DFT results

| compound | symmetry | case | functional | remark | result | experimental value |
|---|---|---|---|---|---|---|
| O<sub>8</sub>Si<sub>2</sub>SnTi | P3, #143 | external pressure of 4 GPa | GGA-PBEsol | - | calculated energy band gap 3.67 eV | - |
| Pb<sub>2</sub>SSe | R-3m, #166 | - | optB88-vdW | - | calculated smallest valence-to-conduction band gap at the same k-point 0.629 eV | PbS0.5Se0.5 (alloy, Fm-3m): band gap 0.33 eV (300 K) |
| NaO | Immm | - | GW (G0W0@PBE) | - | calculated energy band gap 5.04 eV | - |
| CsRbPb2Cl6 | P4/mmm | - | r²SCAN | - | calculated energy band gap 2.35 eV | - |
| CaCo<sub>2</sub>F<sub>8</sub>K<sub>2</sub> | R-3m, #166 | - | r²SCAN | - | largest atomic spin magnetic moment 2.700 μ_B | - |
| Mg<sub>2</sub>S<sub>3</sub>SeZn<sub>2</sub> | P3m1, #156 | - | PET-OMat-S (machine-learned potential) | - | volume 22.5 Å³/atom | - |
| STe<sub>2</sub>Zn<sub>3</sub> | C222, #21 | (001) in-plane biaxial strain of +2.4% | MACE-MPA-0 (machine-learned potential) | - | volume 26.9 Å³/atom | - |
| CuI | P4/nmm, #129 | uniaxial strain ∥ [110]: +2% | PET-OMAD-S+D3(BJ) (machine-learned potential) | - | min. optical phonon freq. at Γ (imag. as negative) 18.24 1/cm | - |
| half-Heusler GePtTi | F-43m, #216 | uniaxial strain ∥ [001]: +2.4% | LAK | - | min. optical phonon freq. at Γ (imag. as negative) 194.9 1/cm | - |
| InP | - | (001) in-plane biaxial strain of -2% | Vashishta (force field) | - | volume 24.8 Å³/atom | unstrained InP (F-43m): volume 25.03 Å³/atom (diffraction) |
| HfN<sub>2</sub>Ta | P-6m2, #187 | +1.5% axial strain along [0001] at fixed cross-section | GGA-PBEsol | without LO-TO splitting | highest Γ-point phonon frequency 639 1/cm | - |
| rock-salt ZnO | Fm-3m | - | GGA-PBEsol | - | average nearest-neighbor distance ⟨d<sub>NN</sub>⟩ 2.137 Å; cell length a 4.274 Å; ⟨d<sub>NN</sub>⟩ (Zn site, 6-fold coordination) 2.137 Å | a = 4.275 Å (rocksalt, powder, 298 K, quenched to 1 bar, X-ray diffraction) |
| zinc-blende MgSe | F-43m | - | GGA-PBE | - | volume 26.9 Å³/atom | - |
| InN<sub>4</sub>Sc<sub>2</sub>Y | I-4m2, #119 | - | GGA-PBE | - | calculated energy band gap 0.78 eV | - |
| B1 PbTe | - | - | rev-vdW-DF2 | - | theoretical density 8.010 g cm⁻³; average nearest-neighbor distance ⟨d<sub>NN</sub>⟩ 3.262 Å; cell length a 6.524 Å; ⟨d<sub>NN</sub>⟩ (Pb site, 3-fold coordination) 3.262 Å | density 8.16 g/cm³ (given as specific gravity), a = 6.462 Å (rocksalt, 300 K) |
| thiogallate-type Al<sub>2</sub>CdS<sub>4</sub> | - | (110) in-plane biaxial strain of +2% | PET-MAD-S 1.6+D3(BJ) (machine-learned potential) | - | volume 22.8 Å³/atom | unstrained Al2CdS4 (I-4): volume 22.82 Å³/atom (diffraction) |